Computed values

Q: What does MACE-MPA-0 (machine-learned potential) give for O4SrTe (space group R-3m, No. 166)?
A: The cell volume per atom is 13.5 Å³ per atom.
Experiment gives O4SrTe (Pbcn) a volume of 15.40 Å³/atom (295 K, diffraction).

Q: What does MACE-MPA-0 (machine-learned potential) give for Ag4Nb (space group I4/m, No. 87) (cell parameters taken from NbPd4) (remark: without LO-TO splitting)?
A: The highest Γ-point phonon frequency is 229 cm⁻¹.

Q: What does r2SCAN meta-GGA give for Al2Ga2N3Sb (space group Cm, No. 8)?
A: The cell volume per atom is 15.3 Å³ per atom.

Q: What does RS-DDH give for S2TeY2 (space group Immm, No. 71)?
A: The theoretical electronic band gap is 2.84 eV.